Simulation summary

BrClV (Cm, monoclinic), uniaxial strain ∥ [100]: -0.5% / PBE+D3(BJ) / lattice parameter a: 6.016 angstrom / unit cell dimension b: 3.678 angstrom / unit-cell parameter c: 6.018 angstrom / ρ: 4.149 g/cm³ / mean nearest-neighbour distance: 2.507 angstrom / shortest Br–neighbor distance in the first coordination shell: 2.579 angstrom
cubic O3SnSr, at 16 gigapascals / PET-OMat-S (machine-learned potential) / average volume per atom: 12.7 A^3/atom [measured: O3SnSr (Pnma) at ambient pressure: volume = 13.13 Å³/atom (diffraction)]
As2PbS4 (Pnma, orthorhombic), +1.5% equibiaxial strain in (010) / PBEsol0 / computed minimum vertical band gap: 2.264 eV
Br2CsISn (Amm2, orthorhombic), ε = +2% along [001], all other strain components zero / GGA-PBEsol / mean nearest-neighbour distance: 3.172 angstrom / shortest Cs–neighbor distance in the first coordination shell: 4.067 angstrom / longest center-to-vertex distance in the Cs coordination polyhedron: 4.250 angstrom